First-principles data

compound	symmetry	case	method	remark	result	lab value
CoSe (cobalt selenide)	P4/nmm, No. 129	nanosheet, 1-layer slab	PBE+D3(BJ)	-	cleaving energy 0.7 J/m^2	-
HfZrPtS<sub>6</sub> (hafnium zirconium platinum sulfide)	-	neutral Hf on the Pt site (HfPt) in a sheet, 36-atom simulation cell	HSE06@PBE	-	E<sub>vac</sub> − E<sub>VBM</sub> 6.8 eV	-
(11-20)-oriented Hg surface	P6<sub>3</sub>/mmc, No. 194	6.5 Å thick film	DFT (LDA)	-	γ<sub>surf</sub> 1.1 J/m^2	-
TaNbO<sub>5</sub> (tantalum niobium oxide)	Pm, No. 6	neutral Nb monovacancy (VNb), 28-atom cell, chemical potentials of the pure elements	DFT (LDA)	-	energy of formation 16.2 eV	-
ordered Al<sub>0.25</sub>Ga<sub>0.75</sub>P	P-43m, No. 215	-	DFT-r2SCAN	-	ΔE<sub>f</sub> -0.6 eV per atom	-
Y<sub>3</sub>SiF<sub>5</sub>	P-62m, No. 189	neutral F monovacancy (VF) (2-fold site), 27-atom simulation cell	DFT-PBEsol	doubtful	net spin magnetic moment per cell 0.334 μB; max. atomic spin moment m<sub>s</sub> 0.064 μB	-
ferroelectric LiNbO3	R3c	-	PET-OMat-S (machine-learned potential)	-	volume 11 Å^3/atom	volume = 10.62 Å³/atom (300 K, diffraction)
(110)-oriented c-BAs surface	-	10.2 Å thick film	DFT-PBE	-	E<sub>vac</sub> − E<sub>VBM</sub> 5.1 eV	-